DFT results

| Crystal | Space group | System | Functional | Remark | Result | experiment |
|---|---|---|---|---|---|---|
| C4H12Ag2N4O8Pt | P21/c | at 2 GPa | HSE06+D3 | - | distance from H to its farthest first-shell neighbor 1.019 Å; relative volume variation -9.367 % | - |
| Co5P2Y2 | P4/mmm | biaxially strained by -3% in the (001) plane | DFT (r2SCAN) | - | electronic DOS in a window of about ±0.2 eV centered on the Fermi energy 0.547 states/eV per atom | - |
| Cl4CsH2Rb | I422 | at 1.5 GPa | BEEF-vdW | - | hole effective mass (harmonic mean over directions) 1.465 mₑ | - |
| AlIrRhZn | F-43m | - | PBEsol+DMFT | - | largest long-lived d-shell local moment in the paramagnetic state 0.031 Bohr magnetons; max. instantaneous d moment 1.105 Bohr magnetons; effective mass enhancement 1.044 | - |
| Pb3Zn3S2Se4 | P3m1 | - | SCAN0 | - | computed bandgap 1.71 eV | - |
| As2CdLi4 | R-3m | - | hybrid DFT (HSE06) | doubtful: it includes the strain energy of another functional's geometry | ΔHf -0.64 eV atom⁻¹ | - |
| scrutinyite (O2Pb) | - | -2.4% uniaxial strain parallel to [100] | DFT (LDA) | doubtful: it relaxed to a cell whose proportions differ from the given one's by over 8% | average volume per atom 13.1 Å3/atom | unstrained O2Pb (Pbcn): volume = 13.49 Å³/atom (diffraction) |
| Co5CuAl4 | P4/mmm | at 5 GPa | DFT (r2SCAN) | - | average volume per atom 11.0 Å3/atom | - |
| B4Cu2Mo | Immm | +2.25% uniaxial strain parallel to [010] | DFT (r2SCAN) | - | distance from Cu to its farthest first-shell neighbor 2.336 Å; ⟨ε⊥⟩ -0.573 % | - |
| GaMgNi6 | P4/mmm | - | MACE-MPA-0 (machine-learned potential) | - | bulk modulus B 142 GPa | - |
| LaO6Sn2Ta | R-3 | - | SevenNet-0 (machine-learned potential) | - | lowest ω_opt(Γ) (< 0 if imaginary) -53.78 cm⁻¹ | - |
| MnPd6Ta | P4/mmm | at 10 GPa | DFT (LDA) | - | electronic DOS in a window of about ±0.2 eV centered on the Fermi energy 0.301 states/eV per atom; near-EF spin polarization 36.86 %; largest single-site spin moment (m_max) 3.821 Bohr magnetons | - |
| UAuCu4 | F-43m | - | hybrid DFT (HSE06) | not the ground state | electronic DOS in a window of about ±0.2 eV centered on the Fermi energy 1.097 states/eV per atom; near-EF spin polarization 61.26 % | - |
| ScNiO3 | Pnma | spins alternating (001) planes | DFT (r2SCAN) | - | largest single-site spin moment (m_max) 0.758 Bohr magnetons; energy with respect to the ferromagnetically initialized state 93.70 meV per Ni atom | - |
| CaMg2Ir | Cmcm | +1% biaxial strain in the (001) plane, other dimensions held | DFT (r2SCAN) | - | electronic DOS in a window of about ±0.2 eV centered on the Fermi energy 0.392 states/eV per atom; energy relative to the unstrained structure 1.627 meV per atom; mean in-plane normal stress in the tension-positive convention 1.206 GPa | - |
| CdF6Ir | R-3 | same cell size and shape as HgIrF6 | DFT (PBEsol) | - | bulk modulus B 22 GPa | - |